| Crystal | Space group | System | measured | Theory | Remark | Result |
|---|---|---|---|---|---|---|
| GaAl₃Sb₃As | Pmm2 | under biaxial strain of +1.5% in the (100) plane | - | DFT-PBEsol | - | energy relative to the unstrained cell 4.480 meV/atom; mean in-plane stress, positive in tension 1.723 GPa |
| KRbLaYTe2S2 | P2/m | - | - | DFT-r2SCAN | doubtful | electron effective mass 0.49 m_e |
| RuCuNiAl₃ | P3m1 | - | - | SCAN | - | volume 12.4 Å³/atom |
| Rb₂TeBr₃Cl₃ | Cm | - | - | MACE-MPA-0 (machine-learned potential) | - | volume 36.3 Å³/atom |
| MgZnSn | P6₃mc | - | - | DFT-PBEsol | - | density of states within about 0.2 eV of the Fermi level 0.266 states/eV per atom; shear modulus (Hill average) 21.89 GPa; Young's modulus (Hill average) 58.01 GPa; elastic constant C11 89.94 GPa; elastic constant C12 60.04 GPa; elastic constant C13 27.84 GPa |
| cubic zirconium nitride | - | under biaxial strain of -3% in the (111) plane | unstrained ZrN (Fm-3m): volume 11.99 Å³/atom (diffraction) | DFT-PBEsol | - | volume 11.4 Å³/atom |
| LaCu2Au | P4/mmm | - | - | DFT-PBEsol | - | lowest optical phonon at the zone centre (negative if imaginary) -87.96 cm⁻¹ |
| RbInBr₃ | Imm2 | - | - | DFT-r2SCAN | - | mean electronic relative permittivity 2.878; long-wavelength refractive index (mean over directions) 1.696 |
| TiCoSi | P-62m | - | - | DFT-HSE06 | doubtful: the average over energy may be far from the value at the Fermi level itself, and can even change the other way | density of states within about 0.2 eV of the Fermi level 0.339 states/eV per atom |
| SrCaZnAs2 | Cmc21 | +0.8% biaxial strain in the (100) plane | - | DFT-HSE06 | - | lowest optical phonon at the zone centre (negative if imaginary) 77.89 cm⁻¹ |
| Li₃SbS₃Te | R3m | - | - | DFT-HSE06 | - | computed band gap 2.61 eV |
| CdSnSSe | R3̄m | - | - | DFT-HSE06 | - | computed band gap 0.60 eV |
| InGa₃PSb₃ | Pmm2 | using the InAl₃PSb₃ cell parameters | - | DFT-r2SCAN | - | mean distance to the nearest neighbour 2.603 Å; mean distance from the Ga site to its 4 nearest neighbours 2.593 Å |
| Na₂Ag₂SeTe | P6̄m2 | - | - | DFT-HSE06 | - | electron effective mass 0.10 m_e |
| GeSe (germanium selenide) | Cmc2₁ | - | GeSe (Pnma): volume 22.91 Å³/atom (diffraction) | rVV10 | - | volume 27.4 Å³/atom |
| ZnTiIrGa | F4̄3m | - | - | DFT-r2SCAN | - | electron effective mass 1.60 m_e |
| TaPt₈ | I4/mmm | - | - | vdW-DF2 | - | density of states within about 0.2 eV of the Fermi level 1.018 states/eV per atom |
| Co₄As₂P₂SeS₃ | P1 | - | - | PBE0-1/3 | - | volume 14.0 Å³/atom |
| Cs₂NaLiSe₂ | P4̄m2 | - | - | r2SCAN+D3(BJ) | - | mean electronic relative permittivity 3.866; long-wavelength refractive index (mean over directions) 1.966; birefringence (extraordinary less ordinary index) -0.031 |
| AgPtCuAl | Pmmm | - | - | PET-MAD-S 1.6 (machine-learned potential) | - | volume 14.4 Å³/atom |
| K₂HgSe | Fm3̄m | - | - | DFT-PBEsol | - | electron effective mass 0.36 m_e |
| In₂Al₂P₃Sb | R3m | under biaxial strain of +2% in the (112̄0) plane | - | DFT-HSE06 | - | volume 25.8 Å³/atom |
| Ba2AlGa3Te8 | P-42m | - | - | N12 | - | hole mass (harmonic mean over directions) 0.309 m_e; highest zone-centre vibration of the computed cell 318.5 cm⁻¹; energy of mixing from BaAl2Te4 and BaGa2Te4 in the P4/nbm structure 1.922 meV/atom |
| InGeCrF₆ | P3 | - | - | TASK | - | computed band gap 2.19 eV |